Within HSE06+D3, cobalt oxyhydroxide (space group R3m, #160) is found to have a magnetic moment of 0.00 μB per atom.

Within r²SCAN, MnPt5As (space group P4/mmm) is found to have a magnetic moment of 0.68 μB per atom. Experimentally, it has a saturation moment per atom of 0.5059 μB (tetragonal MgPt5As-type, powder, 1.8 K, field-dependent magnetisation).

Co1 Y1 (space group Pm-3m, #221) was studied in r²SCAN, where its magnetic moment equals 0.00 μB per atom. Experimentally, Co1 Y1 (amorphous) has a saturation moment per atom of 0.3 μB (film, 4.2 K).

Cd4 Cs1 Sb3 (space group R-3m, #166) was studied in r2SCAN+rVV10, where its magnetic moment equals 0.00 μB per atom.